Simulation summary

[r2SCAN+rVV10] Nb9Cs3Sb7 (C2/m, No. 12): energy of formation = -0.4 eV/atom
[DFT-r2SCAN] Hf7BiO16 (P1, No. 1): energy of formation = -3.4 eV/atom
[r2SCAN+rVV10] GaInN2 (I-42d, No. 122): energy of formation = -0.4 eV/atom
[DFT-r2SCAN] Al2Y (Cmmm, No. 65): energy of formation = -0.4 eV/atom; vs measured: Al2Y (Fd-3m): formation enthalpy = -160 kJ/mol (give or take 0.026, at 298 K, by high-temperature Calvet calorimetry)